r²SCAN run on BiSrLi in P4/nmm finished: electronic permittivity by r2SCAN = 9.87
r²SCAN run on Hf(CN2)2 in C2/c finished: formation energy = -0.61 eV per atom
rev-vdW-DF2 run on Ca3SnGe2Te6 in Pm finished: formation energy = -0.91 eV per atom
HSE06, on the structure from r2SCAN+rVV10 run on B2O3 in C2 finished: electronic permittivity in HSE06 = 2.19
r²SCAN run on scheelite-type RbIO4 finished: volume = 19.1 Å³ per atom [experimental value: volume 19.04 Å³/atom (diffraction)]
an independent-particle absorption spectrum (r2SCAN, shifted to HSE06's gap) run on LiNa2Sb in P63/mmc, gap: HSE06, wavelength: 760, thickness: 500 (remark: on HSE06's gap) finished: absorption coefficient at 760 nm = 1.64 per μm, limiting solar efficiency of a film 500 nm thick = 28.5 %
r²SCAN run on FeTlOF2 in P4/mmm finished: largest atomic moment = 3.71 μB, magnetisation = 0.00 T, lead of parallel spins over the best other order = -247 meV per magnetic atom
r2SCAN+rVV10 run on Li4PCl in I41/a finished: formation energy = -1.17 eV per atom
r²SCAN run on NbSbO4 in Pnna finished: formation energy = -2.30 eV per atom
r²SCAN run on Al4CO3S in Cmc21 finished: density = 2.74 g/cm³, energy above competing phases = 19 meV/atom, cohesive energy = 5.86 eV/atom
r2SCAN+rVV10 run on ordered Rb0.25K0.75Br in Pm-3m finished: net magnetic moment = 0.00 μB per atom
PET-OMAD, anharmonic (SCPH), static frequency at 300 K (on a structure that the potential relaxed and DFT didn't) run on Sn3AgSbTe5 in R3m, temperature: 300 finished: static frequency of the lowest optical mode at Γ at 300 K by SCPH in a learned potential = 34 cm⁻¹